CsSbTe2 (R3m, no. 160); PBEsol; mean atomic volume 38.2 Å^3/atom
Bi4Mg5Sr (P-3m1, no. 164); PBEsol; mean atomic volume 29.4 Å^3/atom
MgCa3 (Cmcm, no. 63); MACE-MPA-0 (machine-learned potential); mean atomic volume 37.6 Å^3/atom
C4Cl4S3 (P-1, no. 2), at 3 GPa; SevenNet-l3i5+D3(BJ) (machine-learned potential); mean atomic volume 16.6 Å^3/atom [observed: C4Cl4S3 (P-1) at ambient pressure: volume = 21.18 Å³/atom (180 K, diffraction)]
C6H12N2O4 (P-1), at 4 GPa; HSE06+D3; mean atomic volume 7.1 Å^3/atom [observed: C6H12N2O4 (P-1) at ambient pressure: volume = 8.17 Å³/atom (120 K, diffraction)]
GaAl5Ni6 (Cmmm, no. 65); PBEsol; mean atomic volume 11.7 Å^3/atom
LuLaO3 (Pnma, no. 62); PBEsol; mean atomic volume 14.4 Å^3/atom
Al2SnO5 (Pnnm); PBEsol; mean atomic volume 12.6 Å^3/atom
C24F16N2 (P2_1/c, no. 14); r²SCAN+D3(BJ); mean atomic volume 11.7 Å^3/atom
AgFe3Ti8 (P4/mmm, no. 123); HSE12s; mean atomic volume 14.9 Å^3/atom
Mg3Cd5S7Te (Cm, no. 8); r²SCAN; mean atomic volume 25.4 Å^3/atom
C8H8N4O2 (P2_1/c, no. 14), at 1 GPa; rVV10; mean atomic volume 8.4 Å^3/atom [observed: C8H8N4O2 (P21/c) at ambient pressure: volume = 8.95 Å³/atom (100 K, diffraction)]